Co(BrO4)2·6H2O (P-3m1): calculated and measured properties

### Volume
| source | value | notes |
|---|---|---|
| r²SCAN+rVV10 | 9.65 Å³/atom | calculated |
| measured | 10.53 Å³/atom | 296 K, diffraction |